ordered MnSe$_{0.5}$Te$_{0.5}$ [P$\bar{6}$m2] | rSCAN | total magnetic moment per atom: 0.0 μ_B/atom
Na$_{2}$MnNiO$_{4}$ [I$\bar{4}$m2], -1.6% isotropic strain within the (100) plane | PBEsol | total magnetic moment per atom: 0.4 μ_B/atom
Co$_{2}$Pd [P$\bar{6}$m2] | PBE | total magnetic moment per atom: 1.3 μ_B/atom
SrNi$_{2}$S$_{3}$O$_{9}$ [P2$_{1}$] | r2SCAN | total magnetic moment per atom: 0.0 μ_B/atom
CrPSe4, sheet, +1.2% biaxial strain in its plane | PBEsol | total magnetic moment per atom: 0.5 μ_B/atom
CuH$_{4}$CoO$_{4}$ [P$\bar{1}$], +1.6% uniaxial deformation along [100] | rVV10 | total magnetic moment per atom: 0.4 μ_B/atom
VCl$_{2}$ [C2/m] | r2SCAN+rVV10 | total magnetic moment per atom: 0.0 μ_B/atom
RbLiFeO$_{2}$ [C2/m] | PBE+U | total magnetic moment per atom: 0.0 μ_B/atom
FePtB$_{2}$ [Amm2], in the FeNiB$_{2}$ lattice | PBEsol | total magnetic moment per atom: 0.2 μ_B/atom
MnBi$_{2}$Te$_{4}$ [R$\bar{3}$m] | TPSS | total magnetic moment per atom: 0.7 μ_B/atom
MnNi$_{4}$ [I4/mmm] | LDA | total magnetic moment per atom: 1.0 μ_B/atom [experimental value: Ni0.8Mn0.2 (alloy): saturation moment per atom = 0.43 μB (96 K, at elevated temperature, not extrapolated to 0 K, magnetization)]
VPtS$_{4}$ [P2/m], P = 6 GPa | PBE | total magnetic moment per atom: 0.2 μ_B/atom
MnNi$_{3}$ [Pm$\bar{3}$m] | RPBE | total magnetic moment per atom: 1.1 μ_B/atom [experimental value: saturation moment per atom = 1.1 μB (Cu3Au type, 0 K, ordered)]
FeCoNiPt [P4/mmm], on the lattice of FePdNiPt | WC | total magnetic moment per atom: 1.4 μ_B/atom [experimental value: unstrained FeCoNiPt (alloy, Fm-3m): saturation moment per atom = 1.452 μB (50 K, isothermal magnetization)]
CrVF$_{6}$Cl$_{2}$ [Fm$\bar{3}$m] | PBE | total magnetic moment per atom: 0.3 μ_B/atom
CdMnZnSe3 [Imm2] | AM05 (remark: not the ground state) | total magnetic moment per atom: 0.8 μ_B/atom
TiTaCr$_{2}$N$_{4}$ [P2/m], P = 2.5 GPa | PBEsol | total magnetic moment per atom: 0.5 μ_B/atom
LiFeP2O7 [P21], spins alternating (001) planes | HSE06 | total magnetic moment per atom: 0.0 μ_B/atom
SrFeCO$_{2}$ [P4/mmm], +1.2% isotropic strain within the (100) plane | PBEsol | total magnetic moment per atom: 0.3 μ_B/atom
Mn3Rh3Sn2 [P4mm] | PBE | total magnetic moment per atom: 1.2 μ_B/atom
W$_{3}$Fe$_{20}$C$_{6}$ [Fm$\bar{3}$m] | PBE | total magnetic moment per atom: 1.0 μ_B/atom
MnNBr [P$\bar{6}$m2], P = 3 GPa | rVV10 (remark: not the ground state) | total magnetic moment per atom: 1.3 μ_B/atom
Co$_{2}$NiCu [R3m] | PBEsol | total magnetic moment per atom: 0.9 μ_B/atom
Bi$_{2}$FeAlO$_{6}$ [R$\bar{3}$], -2% isotropic strain within the (0001) plane | HSE06 | total magnetic moment per atom: 0.5 μ_B/atom